[SCAN] WReSe4 (P-6m2): net magnetic moment μ = 0.16 μ_B/atom
[r²SCAN+rVV10] CoRh (#156): net magnetic moment μ = 1.25 μ_B/atom
[r²SCAN] AgPbFeF6 (P-31c): net magnetic moment μ = 0.00 μ_B/atom
[r²SCAN] GdTiGe (#139): net magnetic moment μ = 3.00 μ_B/atom [observed: saturation moment per atom 2.333 μB (polycrystal, 10 K, saturation magnetisation)]
[r²SCAN] CrN (I4/mmm), +1.5% shear strain between [110] and [001]: net magnetic moment μ = 0.00 μ_B/atom
[PBE] MnFe2PdNi8 (P4mm), +0.75% uniaxial strain along [001]: net magnetic moment μ = 1.19 μ_B/atom
[LDA+U] MnSnCl6 (#146), +3% (0001) biaxial strain: net magnetic moment μ = 0.62 μ_B/atom
[rev-vdW-DF2] Fe2CoNi (#123), -2.25% uniaxial deformation along [100]: net magnetic moment μ = 1.69 μ_B/atom
[r²SCAN+rVV10] ReCl6 (#148), 6 GPa: net magnetic moment μ = 0.14 μ_B/atom
[PBEsol] WVO4 (#65) (remark: not the ground state): net magnetic moment μ = 0.27 μ_B/atom
[PBE] Y2CoGa8 (#123): net magnetic moment μ = 0.00 μ_B/atom
[rSCAN] NiSnV2O8 (#12): net magnetic moment μ = 0.17 μ_B/atom
[r²SCAN] RuRhNiAl (F-43m): net magnetic moment μ = 0.50 μ_B/atom
[r²SCAN] AlCo (#221), with the lattice vectors of TiCo: net magnetic moment μ = 0.21 μ_B/atom
[PBEsol] GdScFe4 (#216): net magnetic moment μ = 2.09 μ_B/atom
[PBE] Mn2FeNi (#123): net magnetic moment μ = 1.89 μ_B/atom
[PBEsol] TiCr3O6 (#146), +2% uniaxial deformation along [1-100]: net magnetic moment μ = 0.20 μ_B/atom
[LDA+U] VI2 (#164): net magnetic moment μ = 1.00 μ_B/atom
[LDA] B2 CoFe (Pm-3m), +0.8% uniaxial strain along [001]: net magnetic moment μ = 2.13 μ_B/atom [observed: unstrained CoFe (CsCl type (B2), Pm-3m): saturation moment per atom 2.35 μB (atomically ordered)]
[PBE] ordered CoHg0.5Cd0.5 (#225) (remark: not the ground state): net magnetic moment μ = 0.00 μ_B/atom
[PBE] CoFePt3Ni3 (#115): net magnetic moment μ = 1.05 μ_B/atom
[LDA] Cr4CN3 (Cmmm): net magnetic moment μ = 0.64 μ_B/atom
[PBE] Ni: net magnetic moment μ = 0.64 μ_B/atom [observed: saturation moment per atom 0.62 μB (experimental value quoted from the CRC Handbook)]
[PW91+U] KEuHfWO6 (F-43m), at 6 GPa: net magnetic moment μ = 0.70 μ_B/atom
[LDA] MnCoNi2 (#47), ε = +1.5% along [010], all other strain components zero: net magnetic moment μ = 1.39 μ_B/atom
[PW91] FeMnPdNi (#47): net magnetic moment μ = 1.91 μ_B/atom
[PBEsol] FeCrO4, 2D sheet, uniaxial strain of +3% in the sheet plane, transverse to the shortest primitive vector: net magnetic moment μ = 0.67 μ_B/atom
[PBEsol] Co3Ag (#44), [001]–[010] shear strain: +4.5%: net magnetic moment μ = 1.22 μ_B/atom
[LDA] MgCuO2 (#156), P3m1 site ordering, fraction of unlike pairs = 38%: net magnetic moment μ = 0.01 μ_B/atom
[r²SCAN] ThCo2Ge2 (#129): net magnetic moment μ = 0.12 μ_B/atom
[r²SCAN] SbFe7O12 (#8): net magnetic moment μ = 0.25 μ_B/atom
[PBE+U] GdFe4Zn4Al4 (#139): net magnetic moment μ = 0.04 μ_B/atom